DFT results

## La2O2Te [I4/mmm], +4.5% biaxial (001) strain at constant perpendicular cell length
PBE results
remark: doubtful
conduction-band effective mass: 1.46 m0

## CaCd2P2 [P-3m1], on the lattice of CaZn2P2
r2SCAN+D3(BJ) results
direction-averaged hole mass m_h (harmonic mean): 0.235 m0

## AgCs2SbCl6 double perovskite [Fm-3m]
PBE results
average volume per atom: 32.1 Å3/atom
lab value: volume = 30.32 Å³/atom (213 K, diffraction)

## C [R-3m], +1.2% isotropic strain within the (0001) plane
rev-vdW-DF2 results
total energy per atom referenced to zero strain: 8.711 meV per atom
direction-averaged in-plane stress σ_ip (positive for tension): 13.77 GPa

## cubic Laves phase Ir2Sr, +1.5% isotropic strain within the (001) plane
PBEsol results
calculated E_g: 0.00 eV
lab value: unstrained Ir2Sr (Laves, Fd-3m): band gap = 0 eV (a metal, no gap)

## zinc-blende ZnS [F-43m], +1% uniaxial strain along [111], other dimensions held
GW (G0W0 from PBE) results
calculated E_g^dir: 3.296 eV
lab value: unstrained ZnS (sphalerite, F-43m): band gap = 3.6 eV

## BAlP2 [P-4m2]
PET-OMAD-S (machine-learned potential) results
average volume per atom: 15.7 Å3/atom

## NbTiN [P3m1]
r2SCAN results
electrical resistivity at 300 K: 33.6 μΩ cm